formula  space group  system  method  volume [Å³ per atom]  experiment
Al$_{3}$Ga$_{3}$P$_{5}$Sb  P3m1  -  PBE  22  -
wurtzite aluminium nitride  -  -  PBEsol  10  volume = 10.43 Å³/atom (diffraction)
AsLiRh$_{2}$  Fm$\bar{3}$m  -  PET-OMat-S (machine-learned potential)  13  -
Bi$_{2}$Se  P$\bar{3}$m1  (10$\bar{1}$0) in-plane biaxial strain of +3%  PET-MAD-S 1.6 (machine-learned potential)  33  -
Hf$_{3}$InZr$_{4}$  Pmm2  -  PBE  23  -
NbO$_{4}$V  Cmmm  (001) in-plane biaxial strain of +0.8%  PET-OMat-S (machine-learned potential)  12  -
tetragonal TBCCO-2201  -  uniaxial strain ∥ [001]: -1%  PET-OMAD-S (machine-learned potential)  16  unstrained Tl2Ba2CuO6 (Cmce): volume = 15.87 Å³/atom (diffraction)
delta2-molybdenum mononitride  -  uniaxial strain ∥ [0001]: -1.2%  PET-MAD-S 1.6 (machine-learned potential)  10  unstrained MoN (P63mc): volume = 10.01 Å³/atom (diffraction)
Co$_{2}$NiSi$_{6}$  Immm  -  PBE  13  -
CGe$_{6}$Sn  P3m1  -  PBEsol  21  -
rock-salt CsCl  Fm-3m  at 1 GPa  PBE  42  CsCl (Fm-3m) at ambient pressure: volume = 43.24 Å³/atom (diffraction)
Mo$_{3}$S$_{2}$Te$_{6}$V  Pmm2  (010) in-plane biaxial strain of -3%  rev-vdW-DF2  23  -
Pd5CoSn2  Pmm2  at 2.5 GPa  PBE  16  -
wurtzite FH$_{4}$N  -  (0001) in-plane biaxial strain of +1%  r²SCAN  10  unstrained FH4N (P63mc): volume = 10.17 Å³/atom (diffraction)
C$_{3}$Li$_{2}$Sn$_{2}$  R3m  (0001) in-plane biaxial strain of -0.8%  PBE  14  -
sphalerite (zinc monosulfide)  -  -  PBEsol  19  volume = 19.78 Å³/atom (diffraction)
O$_{8}$TiV$_{2}$W  C2/m  uniaxial strain ∥ [100]: +3%  PBE  11  -
β-NiZn  Pm-3m  -  LDA  11  volume = 12.30 Å³/atom (diffraction)
OPTa  P2$_{1}$/c  -  r²SCAN  14  -
Mg$_{6}$S$_{7}$Zn  R$\bar{3}$m  uniaxial strain ∥ [0001]: -2%  PBEsol  17  -
MgS$_{3}$SeZn$_{3}$  R3m  uniaxial strain ∥ [1$\bar{1}$00]: +0.5%  PET-OMAD-S (machine-learned potential)  21  -
AlBN$_{2}$  C2/m  pressure: 1.5 GPa  LDA  10  -
HgSTe$_{3}$Zn$_{3}$  Pmm2  -  PET-OMat-S (machine-learned potential)  29  -
Al$_{2}$O$_{6}$ScY  R32  pressure: 4.5 GPa  PBEsol  10  -